K2PbZn2S4 in C2/m by SevenNet-l3i5 (machine-learned potential) → cell volume per atom 26.2 Å^3/atom
CoNi2Ag3Pt6 in Pm by SevenNet-0 (machine-learned potential) → cell volume per atom 15.3 Å^3/atom
Cs2LiBiI6 in Fm-3m by hybrid DFT (HSE06) → cell volume per atom 44.5 Å^3/atom
Ag4AlGaB2S8 in C2 by DFT-PBEsol → cell volume per atom 18.2 Å^3/atom
HfZn in P4/nmm by DFT (LDA) → cell volume per atom 16.6 Å^3/atom
C18H12N2O2 in P-1 by r²SCAN+D3(BJ) → cell volume per atom 9.4 Å^3/atom [experiment: volume 9.83 Å³/atom (diffraction)]
UIrGa5 in P4/mmm by DFT (r2SCAN) → cell volume per atom 17.7 Å^3/atom [experiment: volume 17.96 Å³/atom (diffraction)]
rhombohedral Cr2Se3 in R-3, biaxial ε∥ = -3%, (0001) plane by SevenNet-l3i5 (machine-learned potential) → cell volume per atom 19.9 Å^3/atom [experiment: unstrained Cr2Se3 (R-3): volume 19.49 Å³/atom (diffraction)]